revPBE+D3 predicts that Er<sub>3</sub>Al<sub>5</sub>O<sub>12</sub> garnet has an average volume per atom of 10.7 Å³/atom. In the lab, it shows a volume of 10.78 Å³/atom (293 K, diffraction).
vdW-DF-cx predicts that Ba2YCu4O8 [Cmmm] has an average volume per atom of 13.3 Å³/atom. In the lab, it shows a volume of 13.47 Å³/atom (diffraction).
PBEsol-1/2 predicts that beta-K2SO4-type Ba<sub>2</sub>SiO<sub>4</sub> (r2SCAN-optimized structure) has a computed minimum direct band gap of 7.50 eV.
revPBE+D3 predicts that L12 ZrRh<sub>3</sub> has an average volume per atom of 14.8 Å³/atom. In experiments on it, the volume is 15.06 Å³/atom (diffraction).
MS2 predicts that C15 TaV<sub>2</sub> [Fd-3m, #227] has a spin magnetic moment μ<sub>S</sub> on the tantalum atom of 0.00 μB and a spin magnetic moment μ<sub>S</sub> on the vanadium atom of 0.00 μB.
optB86b-vdW predicts that TbVO<sub>4</sub> [I4<sub>1</sub>/amd, #141] has a lattice parameter along the a axis of 7.166 Å and a lattice constant c of 6.299 Å. Experimentally, TbVO4 (I41/amd) has a = 7.166, c = 6.317 Å (zircon, powder x-ray diffraction).
r2SCANh predicts that Mn<sub>5</sub>Si<sub>3</sub>O<sub>12</sub> [Ia-3d, #230] has an aggregate shear modulus of 60.2 GPa, a polycrystalline elastic modulus E of 160 GPa and a Poisson coefficient ν in the isotropic approximation of 0.331.
PET-OMat (a learned potential that was trained on PBE), at its own relaxed structure and not DFT's predicts that LaRh [Cmcm, #63] has an average volume per atom of 23.9 Å³/atom.